First-principles data

We ran DFT (r2SCAN) on KLiBr2 in Cmcm and found that its theoretical electronic band gap is 5.14 eV.

We ran DFT (PBEsol) on the Pt_Si defect in Nb3Si2 in P4/mbm (on 1 of 12 sublattice sites) and found that its electronic DOS in a window of about ±0.4 eV centered on the Fermi energy is 0.517 states/eV per atom.

We ran hybrid DFT (HSE06) on wolframite-type GaTaO4 in P2/c and found that its unit-cell parameter a is 4.596 angstrom, its unit-cell parameter b is 5.572 angstrom and its length of lattice vector c is 4.963 angstrom. In experiments on GaTaO4 (P2/c), a = 4.592, b = 5.569, c = 4.965 Å (powder, Rietveld refinement, on the paper's own axes).

When UPTe (100) in I4/mmm (4.0 Å thick film) is calculated with rVV10, the electronic DOS in a window of about ±0.2 eV centered on the Fermi energy is 1.202 states/eV per atom, the spin polarization P close to the Fermi level is 87.38 % and the maximum atom-resolved spin moment is 2.031 Bohr magnetons.